compound & space group & system & functional & remark & bulk modulus [GPa] & experiment \\
\hline
Cd$_3$PbS$_4$ & Pm$\bar{3}$m & - & r2SCAN & - & 72 & - \\
ordered Zn$_{0.375}$Cd$_{0.625}$Se$_{0.5}$Te$_{0.5}$ & Cm & - & Stillinger-Weber (force field) & - & 55 & - \\
Cd$_5$MgSSe$_5$ & P3m1 & - & PBEsol & - & 52 & - \\
V$_3$Re$_2$Al & P4/mmm & - & PET-OMat-S (machine-learned potential) & - & 212 & - \\
tantalum monoboride & Fm$\bar{3}$m & in the unit cell of TaC & PBEsol & - & 365 & unstrained TaB (Cmcm): bulk modulus 302 GPa (compression measurement) \\
ordered Cs$_{0.5}$Na$_{0.5}$MgSb$_{0.75}$As$_{0.25}$ & I4mm & - & PET-OMAD-S (machine-learned potential) & - & 18 & - \\
MgSn3S4 & R-3m & - & r2SCAN & - & 63 & - \\
rock-salt hafnium nitride & Fm$\bar{3}$m & - & PBEsol & - & 294 & bulk modulus 260 GPa \\
RuTi$_2$O$_6$ & P312 & - & SevenNet-l3i5 (machine-learned potential) & - & 213 & - \\
Ir2Co8Ni & C2/m & - & PET-OMat-S (machine-learned potential) & - & 166 & - \\
gold monosulfide & P2$_1$/c & - & rev-vdW-DF2 & - & 51 & - \\
Hg$_3$S$_2$Se & R3m & - & Stillinger-Weber (force field) & - & 62 & - \\
SnGeSeTe & Pmmm & - & PBEsol & - & 55 & - \\
MgHgPt$_3$Si & R3m & - & PET-OMAD-S (machine-learned potential) & - & 169 & - \\
Cs$_2$In$_2$Bi$_2$S & I4/mmm & - & PET-MAD-S 1.6 (machine-learned potential) & - & 16 & - \\
CoPd$_3$ & P6$_3$/mmc & - & PET-OMat-S (machine-learned potential) & - & 162 & - \\
NbCo4Ge3 & I4/mmm & - & r2SCAN & doubtful: it relaxed to a cell whose proportions differ from the given one's by over 8% & 185 & - \\
Sc$_4$AuAg$_2$Al & R$\bar{3}$m & in the unit cell of Sc$_4$AuAg$_2$In & PET-OMAD-S (machine-learned potential) & - & 79 & - \\
ordered In$_{0.5}$Ga$_{0.5}$Se & P3m1 & - & HSE06+D3 & - & 19 & - \\
LaAu$_4$Pb$_3$ & P4/mmm & - & r2SCAN & - & 63 & - \\
divanadium carbide & I4/mcm & - & PET-OMAD-S (machine-learned potential) & - & 274 & - \\
Pt$_3$Ag$_2$Cu$_2$ & C2/m & - & EAM (force field) & - & 171 & - \\
Hf5AgIn4 & P4/mmm & - & PET-OMat-S (machine-learned potential) & - & 98 & - \\
IrCo$_2$ & Fd$\bar{3}$m & - & r2SCAN & - & 265 & - \\
TiPdGe & P$\bar{6}$m2 & - & PET-OMat-S (machine-learned potential) & - & 140 & - \\
MgMo$_5$S$_8$ & F$\bar{4}$3m & in the unit cell of MgMo$_5$Se$_8$ & r2SCAN & - & 56 & - \\
MnFe$_2$Pt$_2$Co & P4/mmm & - & PET-OMat-S (machine-learned potential) & - & 181 & - \\
ordered Cs$_{0.5}$K$_{1.5}$S & P$\bar{4}$m2 & in the unit cell of CsRb$_3$S$_2$ & PBEsol & - & 12 & - \\
ordered CsMg$_{0.5}$Cd$_{0.5}$P & P$\bar{4}$m2 & - & PET-OMat-S (machine-learned potential) & - & 22 & - \\
TiCo$_2$Al & P4/mmm & - & r2SCAN & - & 196 & - \\
ordered Mo$_{0.5}$W$_{0.5}$SiC$_2$ & P3m1 & - & PET-OMAD-S (machine-learned potential) & - & 227 & - \\
Zr$_5$MoCu$_2$ & I4/mmm & - & MACE-MPA-0 (machine-learned potential) & - & 100 & - \\